DFT results

Zr$_2$Ga (#140) by DFT-r2SCAN => volume 20.3 Å³ per atom; vs lab value: volume = 20.39 Å³/atom (diffraction)
LiInGeTe4 (I-4) by r2SCAN+rVV10 => density 5.18 g/cm³, energy above competing phases 10 meV/atom, cohesive energy 3.06 eV/atom
Ti$_6$PdSb (#200) by linear response in PBEsol => electron-phonon coupling λ 0.52
SrCdBi$_2$ (#139) by PBEsol, Reuss's bound at 300 K => Reuss bulk modulus at 300 K by PBEsol 30 GPa
YAlS3 (Ama2) by DFT-HSE06 => calculated band gap 3.28 eV
Sn$_2$SeBr$_2$ (#166) by HSE06+D3 => magnetic moment 0.00 μB per atom
NbO$_2$I (#99) by derived from perturbation theory for the dielectric response (r2SCAN) => largest principal Born charge of Nb 9.78 e, largest principal refractive index 2.41
ZrNI (#15) by r2SCAN+rVV10 => calculated band gap 1.98 eV
Th$_7$In$_9$ (#38) by DFT-PBE => volume 28.4 Å³ per atom
ScIrTe$_6$ (#148) by DFT-r2SCAN => density 6.69 g/cm³, cohesive energy 3.50 eV/atom
WSiO$_4$ (#12) by r2SCAN+U => calculated least direct gap 1.57 eV
LiPdZnGe (#216) by DFT-r2SCAN => density 7.40 g/cm³, energy above competing phases 116 meV/atom, cohesive energy 3.11 eV/atom, states at Fermi level 0.25 per eV per atom